Computed values

Compound & Symmetry & System & experimental value & Functional & Remark & Mean atomic volume [Å^3/atom] \\
\hline
ordered In$_{0.5}$Al$_{0.5}$P$_{0.5}$As$_{0.5}$ & Pmm2 & external pressure of 1.5 GPa & - & GGA-PBEsol & - & 23.5 \\
Na$_{2}$AgCl$_{3}$ & P$\bar{3}$m1 & - & - & PBEsol0 & - & 21.3 \\
WLaO$_{4}$ & C2/c & - & - & r²SCAN & - & 13.6 \\
BiSn$_{2}$Cu$_{6}$Sb & P$\bar{6}$m2 & - & - & DFT-LDA & - & 17.2 \\
Bi3SbSe2Te4 & Pm & - & - & rev-vdW-DF2 & - & 32.4 \\
HgZn3Se3Te & R3m & - & - & r²SCAN & - & 25.8 \\
Sn$_{4}$Mn$_{4}$YLa$_{2}$ & Immm & external pressure of 4 GPa & - & r²SCAN & not the ground state & 22.8 \\
Mn$_{3}$CoFe$_{2}$ & P2/m & external pressure of 12 GPa & - & GGA-PBEsol & - & 9.8 \\
C18H16S2 & P21/c & at 4.5 GPa & C18H16S2 (P21/c) at ambient pressure: volume = 10.58 Å³/atom (300 K, diffraction) & HSE06+D3(BJ) & - & 8.0 \\
C$_{7}$H$_{3}$F$_{2}$Bi & P2$_{1}$/m & - & - & r2SCAN+D3(BJ) & - & 13.3 \\
α-O & C2/m & initial symmetry C2/c & - & BEEF-vdW & - & 18.3 \\
Si$_{7}$C$_{5}$Ge$_{2}$ & R3m & external pressure of 1 GPa & - & r2SCAN+rVV10 & - & 13.1 \\
Zr2CoNiPb2 & P-4m2 & - & - & optB88-vdW & - & 20.2 \\
ZnAlAg$_{2}$Pd$_{4}$ & P4/mmm & - & - & optB86b-vdW & - & 15.0 \\
TiSrH$_{4}$ & R$\bar{3}$m & - & - & WC & - & 10.4 \\
ordered MoTa$_{0.5}$Nb$_{0.5}$As$_{3}$ & Cm & external pressure of 12 GPa & - & GGA-PBEsol & - & 16.3 \\